Calculated properties

formula  space group  case  theory  result  experimental value
PbSnS₂  P4/mmm  (110) surface plane, 5.8 Å film  GGA-PBE  ionization potential 4.2 eV  -
alpha-germanium(II) selenide  -  -  HSE06@PBE  computed band gap 1.1 eV  band gap = 1.2 eV (optical)
TaSi2  -  (0001) film, about 9 Å thick, with Mo for the outermost Ta  r²SCAN  work function 4.4 eV  -
CoMnY  Imma  neutral vacancy on the Y sublattice, 36-atom cell, from the pure elements  MACE-MPA-0 (machine-learned potential)  formation energy 1.2 eV  -